First-principles data

Formula; Symmetry; System; lab value; Theory; Remark; Result
15R-carborundum; -; biaxially strained by +1% in the (0001) plane, cell otherwise fixed; "SiC (15-layer polytype, R3m): size of the birefringence = 0.0474 (doped, at 584 nm, interference fringes in a prism); unstrained SiC (15R, R3m): electronic permittivity = 6.52 (in the basal plane, 300 K), refractive index = 2.65 (in the basal plane)"; r2SCAN; -; "lowest optical-branch frequency at the BZ center (negative for an imaginary mode) 170.3 cm⁻¹; average ε∞ 6.662; zero-frequency electronic refractive index (directional average) 2.581; linear birefringence (e-ray index minus o-ray index) 0.028"
tetragonal dihafnium nitride (Hf2N); P42/mnm; biaxially strained by +3.6% in the (001) plane, cell otherwise fixed; -; PBEsol; without LO-TO splitting; ω_max(Γ) 527 cm⁻¹
cubic copper dioxide (CuO2); Fd-3m; +1% (001) biaxial strain; -; SevenNet-l3i5 (machine-learned potential); -; "strain energy per atom 0.354 meV atom⁻¹; average in-plane stress (σxx + σyy)/2 (tensile > 0) 0.504 GPa"
hexagonal MoSe2Te2W; P-6m2; -; -; SCAN; -; conduction-band effective mass 0.66 mₑ
tetragonal Al2RbZn2; I4/mmm; lattice fixed to that of KZn2Al2; -; LDA; -; calculated bandgap 0.00 eV
germanium(II) oxide (GeO); -; sheet; -; HSE06@PBE; -; electron affinity (EA) 2.62 eV
hexagonal zinc(II) sulfide (ZnS); P63mc; lattice fixed to that of ZnSe; unstrained ZnS (sphalerite, F-43m): band gap = 3.6 eV; HSE06@PBE; -; calculated minimum direct band gap 2.442 eV
ZrNbBSi; R3m; on the lattice of ZrNbCSi; -; PW91; -; "DOS within ~0.2 eV of EF 0.375 states/eV per atom; mean Fermi speed 4.172 10⁵ m/s"
cubic CuW; Pm-3m; -; -; PBE; doubtful: it includes the strain energy of another functional's geometry; total energy with respect to the CuPt structure type 206.0 meV atom⁻¹
tetragonal magnesium difluoride; -; -3.6% (001) biaxial strain; unstrained MgF2 (P42/mnm): band gap = 12.2 eV; PBE+D3(BJ); -; calculated bandgap 7.35 eV
tetragonal lithium zinc thiophosphate (LiZnPS4); I-4; external pressure of 0.5 GPa; LiZnPS4 (I-4) at ambient pressure: volume = 20.96 Å³/atom (diffraction); PBE; -; atomic volume 21.6 Å³/atom
Bi2SeTe2; -; sheet, under an in-plane biaxial strain of +1.6%; -; PBEsol; -; ionization energy 5.55 eV
trigonal Al2O6PbTi; P-3m1; -; -; LDA; -; magnetic moment per atom 0.00 μ_B/atom
hexagonal N2NbV; P-6; +1.5% (0001) biaxial strain; -; r2SCAN; -; "DOS within ~0.4 eV of EF 0.157 states/eV per atom; strain energy per atom 10.10 meV atom⁻¹; average in-plane stress (σxx + σyy)/2 (tensile > 0) 10.96 GPa"
orthorhombic CuInO; Cmme; -; -; LDA+U; doubtful: the average over energy may be far from the value at the Fermi level itself, and can even change the other way; DOS within ~0.4 eV of EF 0.126 states/eV per atom
tetragonal O6SnSr2Zr; I4/m; +2% (110) biaxial strain; -; PBE; doubtful; conduction-band effective mass 0.46 mₑ